DFT results

When InCl (P213) is measured, the volume is 29.56 Å³/atom (diffraction). According to r2SCAN+rVV10, orthorhombic InCl in Cmcm has a volume of 28.1 Å³/atom.